| Compound | Space group | Functional | Remark | Result | expt. |
|---|---|---|---|---|---|
| AuGaI4 | P2/c | DFT-HSE06 | - | theoretical minimum direct band gap 2.59 eV | - |
| SnAlNi6 | Fm-3m, #225 | DFT-r2SCAN | - | ρ_calc 8.76 g cm⁻³; E_compound − E_competing phases 34 meV atom⁻¹; cohesive energy 4.57 eV per atom; N(E_F) 0.47 per eV per atom | - |
| C36 Co2Ti | P63/mmc, #194 | DFT-r2SCAN | - | mean atomic volume 12.4 Å^3/atom | Co2Ti (Fd-3m): volume = 12.55 Å³/atom (diffraction) |
| RaCaFe4O7 | Cc | r2SCAN+U | - | mean atomic volume 14.3 Å^3/atom | - |
| half-Heusler TiPtGe | F-43m | r2SCAN+rVV10 | - | bulk modulus 172 GPa | - |
| Zn2Mo3N | P4132, #213 | r2SCANh | - | theoretical energy band gap 0.00 eV | - |
| Mo2La2O7 | Pnnm, #58 | r2SCAN+U | - | rigidity modulus 68 GPa; Young modulus 174 GPa | - |
| Sc2TeSe2 | C2/m, #12 | DFT-r2SCAN | - | mean atomic volume 26.3 Å^3/atom | - |
| Zn2PBr | I-42d | the RPA on a second structure type (on r2SCAN's orbitals) | - | RPA relative energy of the α-NaFeO2-type phase 233 meV atom⁻¹; absolute RPA energy difference from the α-NaFeO2-type structure 233 meV atom⁻¹ | - |
| (120)-oriented V3Si2O8 surface | Cmce, #64 | DFT-r2SCAN | may be polar | surface energy σ 1.57 J/m2 | - |
| Na2Cu5Si4O14 | P-1 | r2SCAN+U | - | maximum atomic magnetic moment μ_max 0.72 Bohr magnetons; volume magnetization μ_0M 0.00 T; FM stabilisation energy against the most favourable competing order -7 meV per magnetic atom | - |
| half-Heusler ScPdBi | F-43m | DFT-HSE06 | - | theoretical minimum direct band gap 0.58 eV | - |